- C14 ZrMn2 (space group P63/mmc), -0.75% uniaxial strain along [11-20]: PET-OMat-S (machine-learned potential) volume 14.3 Å³/atom
- B1 CdTe: DFT-PBEsol volume 26.8 Å³/atom; vs expt.: CdTe (F-43m): volume = 34.01 Å³/atom (diffraction)
- AlB2N3 (space group Cmc21), at 16 GPa: DFT-PBE volume 7.0 Å³/atom
- WMoTe4 (space group P-3m1), +1.5% biaxial strain in the (0001) plane: rev-vdW-DF2 volume 26.0 Å³/atom
- B1 NaBr, biaxially strained by -1.5% in the (111) plane: PBE+SOC volume 27.0 Å³/atom; vs expt.: unstrained NaBr (Fm-3m): volume = 26.64 Å³/atom (diffraction)
- zirconium nitride ZrN (space group P63/mmc, No. 194), uniaxial strain ε = +1% along [0001]: DFT (r2SCAN) volume 12.1 Å³/atom; vs expt.: unstrained ZrN (Fm-3m): volume = 11.99 Å³/atom (diffraction)
- Si6GeSn5 (space group Cm, No. 8): PET-OMat-S (machine-learned potential) volume 28.7 Å³/atom
- ordered Hg0.5Zn0.5Se0.5Te0.5 (space group R3m, No. 160): DFT-PBE volume 30.0 Å³/atom
- orthorhombic SiS2 (space group Ibam, No. 72): PBE+D3(BJ) volume 23.7 Å³/atom; vs expt.: volume = 24.96 Å³/atom (diffraction)
- ordered In0.5Ga0.5Sb0.5P0.5 (space group R3m, No. 160): DFT-PBEsol volume 27.1 Å³/atom
- ZrGeO4 (space group I-4m2, No. 119), P = 8 GPa: DFT-PBEsol volume 12.0 Å³/atom; vs expt.: ZrGeO4 (I41/a) at ambient pressure: volume = 10.41 Å³/atom (diffraction)
- intermetallic Os2CdZn4Ga (space group R-3m, No. 166): DFT (LDA) volume 13.8 Å³/atom
- hafnium zirconium niobium nitride HfZrNbN3 (space group I4mm, No. 107): DFT (r2SCAN) volume 11.6 Å³/atom
- hafnium zirconium titanium oxide HfZrTiO6 (space group Imm2, No. 44): DFT (r2SCAN) volume 10.3 Å³/atom
- Sc2AlSb3 (space group P-6m2): PET-OMat-S (machine-learned potential) volume 25.5 Å³/atom
- Si2GeSn (space group R3m), -2.4% biaxial strain in the (0001) plane: MACE-MPA-0 (machine-learned potential) volume 23.6 Å³/atom
- ordered Mg0.5Zn0.5O (space group P-4m2, No. 115), P = 8 GPa: rigid-ion Morse (force field) volume 11.3 Å³/atom
- zirconium iodide ZrI4 (space group P-43m, No. 215), biaxially strained by -1% in the (001) plane: CHGNet 0.3.0+D3(BJ) (machine-learned potential) volume 44.8 Å³/atom
- ordered In0.5Ga0.5N (space group P3m1, No. 156): PET-OMat-S (machine-learned potential) volume 13.9 Å³/atom
- tantalum tungsten nitride TaWN2 (space group Cm, No. 8): DFT-PBEsol volume 12.0 Å³/atom
- rosiaite-type PbSb2O6, biaxially strained by +0.8% in the (10-10) plane: PET-OMat-S (machine-learned potential) volume 15.4 Å³/atom; vs expt.: unstrained PbSb2O6 (P-31m): volume = 14.49 Å³/atom (diffraction)
- L12 PdAu3: DFT-PBE volume 17.3 Å³/atom
- ordered Hf0.4Zr0.6O2 (space group R-3m, No. 166), biaxially strained by +2% in the (0001) plane: DFT-PBEsol volume 10.9 Å³/atom
- Al (space group Im-3m, No. 229): EAM (force field) volume 15.6 Å³/atom; vs expt.: Al (Fm-3m): volume = 16.41 Å³/atom (diffraction)